First-principles data

Task: estimate the HSE06 result for barium hydride nitride (#166).
Answer: computed direct band gap 2.24 eV

Task: estimate the r2SCAN+U result for GaCrO3 (gallium chromium oxide) (#148).
Answer: maximum magnetic moment on an individual atom 2.43 μB, magnetisation μ0M 0.00 T and ferromagnetic stabilization energy relative to the lowest competing magnetic order -37 meV per magnetic atom

Q: What does r2SCAN give for KCr2SbO6 (Cmcm)?
A: The volume is 15 A^3/atom.

Task: estimate the r2SCAN result for LaMoO3 (lanthanum molybdenum oxide) (#167).
Answer: volume 13 A^3/atom

Q: What does r2SCAN give for Cs2Li3In3O7 (P31m)?
A: The total magnetic moment per atom is 0.0 μB per atom.

Q: What does r2SCAN give for RbTlCl4 (rubidium thallium chloride) (#88)?
A: The volume is 33 A^3/atom.

Q: What does PBE0 give for rock-salt strontium monoxide?
A: The volume is 17 A^3/atom.
Experiment gives it a volume of 17.18 Å³/atom (diffraction).

Task: estimate the PBE result for RbYbBr3 (Pnma).
Answer: heat of formation -1.9 eV atom⁻¹

Task: estimate the r2SCAN result for Mn2GeN4 (#227).
Answer: D_calc 5.91 g/cc, energy relative to competing phases -13 meV/atom and cohesive energy per atom 4.63 eV atom⁻¹

Task: estimate the r2SCAN+rVV10 result for Ag2ZnSe2 (silver zinc selenide) (#115).
Answer: D_calc 6.71 g/cc, energy relative to competing phases 130 meV/atom, cohesive energy per atom 2.96 eV atom⁻¹ and density of states at the Fermi level 0.01 per eV per atom

Task: estimate the PBE result for RbAu (P63/mmc).
Answer: heat of formation -0.2 eV atom⁻¹

Task: estimate the r2SCAN result for O3-cobalt(IV) oxide.
Answer: D_calc 4.89 g/cc and cohesive energy per atom 4.47 eV atom⁻¹